When NaSe (P-62m) is calculated with PET-MAD-S 1.6 (machine-learned potential), the volume is 26 Å3/atom.
When Al2Ga2P3As (P3m1) is calculated with r²SCAN+SOC (remark: doubtful: it includes the strain energy of another functional's geometry), the formation energy from the elements is -0.6 eV atom⁻¹.
We ran HSE06 hybrid DFT on CsHIORb (Cm, monoclinic) (remark: doubtful: the cells may differ in a second way, such as a distortion that only some of them made, so their differences needn't come from the stated change) and found that its theoretical E_g (direct) is 4.721 eV.
Experiment gives unstrained SZn (4-layer polytype, P63mc) a volume of 19.81 Å³/atom (diffraction). When 4H-SZn (uniaxial [0001] strain of -1%) is calculated with HSE06 hybrid DFT, the volume is 20 Å3/atom.
We ran DFT-LDA on Ag2Ni3In (R-3m) (on the lattice of Mg2Ni3In) and found that its electronic DOS in a window of about ±0.2 eV centered on the Fermi energy is 0.740 states/eV per atom.
We ran DFT-LDA on Al3P2Sb (Imm2, orthorhombic) and found that its volume is 23 Å3/atom.
We ran rVV10 on AuBiOSe (P4/nmm, tetragonal) (same cell size and shape as AgBiOSe) and found that its minimum optical phonon frequency ω_min at the Γ point (imaginary modes negative) is -87.04 1/cm.
We ran DFT-LDA on In2N (R-3m, rhombohedral) and found that its volume is 17 Å3/atom.
When PtPdZn (I4mm) is calculated with r2SCAN meta-GGA, the density is 14.15 g/cm^3, the mean distance to the closest neighbouring atom is 2.610 angstrom, the lattice parameter a is 2.845 angstrom, the cell length c is 10.64 angstrom and the average of the 12 shortest interatomic distances from the Pd site is 2.761 angstrom.
When P4TaV2W (Fmm2, orthorhombic) is calculated with DFT (PBEsol), the intrinsic resistivity at 300 K is 23 μΩ·cm.
When BaRh2Zn3 (P6/mmm, hexagonal) is calculated with r2SCAN meta-GGA, the electronic DOS in a window of about ±0.2 eV centered on the Fermi energy is 0.241 states/eV per atom.
We ran HSE06 hybrid DFT on Cu7Ti (Fm-3m, cubic) (remark: doubtful) and found that its formation energy from the elements is 0.1 eV atom⁻¹.
We ran r²SCAN+rVV10 on AlBeInS3Se (P1, triclinic) and found that its ΔE_mix vs. I-4 BeInAlSe4 and I-4 BeInAlS4 is 3.820 meV atom⁻¹.
When Ag2BInS4 (I-4, tetragonal) is calculated with PET-OMat-S (machine-learned potential), the minimum optical phonon frequency ω_min at the Γ point (imaginary modes negative) is 35.45 1/cm.
We ran TM on AlGa2La3Y3Zn3 (Imm2, orthorhombic) and found that its electronic DOS in a window of about ±0.4 eV centered on the Fermi energy is 0.748 states/eV per atom.
When AsTeF (P63mc) is calculated with HSE06 hybrid DFT, the theoretical E_g (direct) is 1.896 eV.
When CsNaCdS2 (I-4m2) is calculated with HSE06 hybrid DFT, the theoretical E_g (direct) is 2.717 eV, the hole effective mass m_h* harmonically averaged over directions is 1.010 m₀, the Voigt–Reuss–Hill shear modulus is 10.66 GPa, the VRH Young's modulus is 27.52 GPa, the c11 is 53.15 GPa and the c12 is 10.78 GPa.
As measured, PtS (P42/mmc) has a band gap of 0.64 eV (thermal gap). When tetragonal PtS is calculated with M11, the theoretical energy band gap is 6.2 eV.
When HfN4ScTi2 (P2/m, monoclinic) is calculated with DFT (PBEsol), the formation energy from the elements is -2.0 eV atom⁻¹.
When V2SiSb3 (P-4m2) is calculated with SevenNet-l3i5 (machine-learned potential), the c44 is 53.44 GPa, the Poisson's ratio (Hill) is 0.329, the polycrystalline longitudinal sound velocity is 4.944 km s⁻¹, the transverse acoustic velocity v_T in polycrystalline form is 2.494 km s⁻¹ and the θ_D from elastic constants is 313.9 K.
We ran DFT (PBEsol) on Co4Fe3Ge (P4/mmm, tetragonal) and found that its c13 is 183.0 GPa, its c33 is 276.8 GPa, its c44 is 141.5 GPa, its maximum local spin moment is 2.816 Bohr magnetons, its Poisson's ratio (Hill) is 0.317 and its polycrystalline longitudinal sound velocity is 6.086 km s⁻¹.
When AuGaZr2 (P4/mmm, tetragonal) is calculated with DFT (PBEsol), the θ_D from elastic constants is 279.1 K.
When MgSe3Ti (R-3, rhombohedral) is calculated with DFT (PBEsol) (remark: doubtful), the ε(0) is 66.
We ran DFT-LDA on HfRhBi (F-43m) and found that its hole effective mass m_h* harmonically averaged over directions is 0.266 m₀, its Voigt–Reuss–Hill shear modulus is 58.36 GPa, its VRH Young's modulus is 155.0 GPa, its c11 is 229.9 GPa and its c12 is 110.3 GPa.